First-principles data

Be2I3Br (C2, no. 5); HSE06; theoretical E_gap: 4.99 eV
AlH8PO8 (I-4c2, no. 120); HSE06; theoretical E_gap: 7.12 eV
ZrTaRu2 (Fm-3m), no spin; PBE; theoretical E_gap: 0.00 eV
Tl2Si2S5 (I-4, no. 82); r2SCAN; theoretical E_gap: 2.68 eV
BaLaCrTcO6 (F-43m); r2SCAN; theoretical E_gap: 1.61 eV
Be2SiO4 (Pmn21, no. 31); HSE06; theoretical E_gap: 8.13 eV [expt.: Be2SiO4 (R-3): band gap 8.5 eV (single crystal, 300 K, estimate from VUV reflection and luminescence excitation spectra)]
Ti9N (C2/m, no. 12); PBE; theoretical E_gap: 0.00 eV
LuOCl (P4/nmm, no. 129); HSE06; theoretical E_gap: 6.52 eV
V2TeSeI2 (Imm2, no. 44); HSE06; theoretical E_gap: 0.83 eV
HfBaF6 (R-3, no. 148); DD-r2SCANH with spin-orbit coupling; theoretical E_gap: 12.67 eV
MnAgF3 (R-3c, no. 167); r2SCAN+U; theoretical E_gap: 1.64 eV
K5Se3 (I4/m, no. 87); r2SCAN; theoretical E_gap: 0.95 eV
MgClF (P213, no. 198); r2SCAN; theoretical E_gap: 6.52 eV
Na4FeO2F3 (P-3m1); r2SCAN+U; theoretical E_gap: 1.99 eV
YLiF4 (I41/a, no. 88); HSE06; theoretical E_gap: 10.33 eV [expt.: band gap 10.0 eV (scheelite)]
Cd3SbI3 (Amm2, no. 38), start: r²SCAN; GW (G0W0@r2SCAN); theoretical E_gap: 1.74 eV
Sn3Cu3Sc2 (P63/mcm, no. 193), no spin; r2SCAN; theoretical E_gap: 0.00 eV
ZnBa6N3 (P63/m, no. 176); HSE06; theoretical E_gap: 0.00 eV
CaPtC2N2 (Cmcm, no. 63); PBE; theoretical E_gap: 0.28 eV
Ti5S8 (C2/m); r2SCAN; theoretical E_gap: 0.00 eV
Bi2BaLi4 (R-3m, no. 166); HSE06; theoretical E_gap: 0.86 eV
TlCoCl3 (Pnma); r2SCAN+U+rVV10; theoretical E_gap: 3.00 eV
PaRbS3 (Pm-3m, no. 221); DD-r2SCANH with spin-orbit coupling; theoretical E_gap: 2.03 eV
NiGa2S4 (P-3m1); r2SCAN; theoretical E_gap: 1.18 eV [expt.: optical gap 1.5 eV (trigonal layered, single crystal, reflectance with Kramers-Kronig analysis)]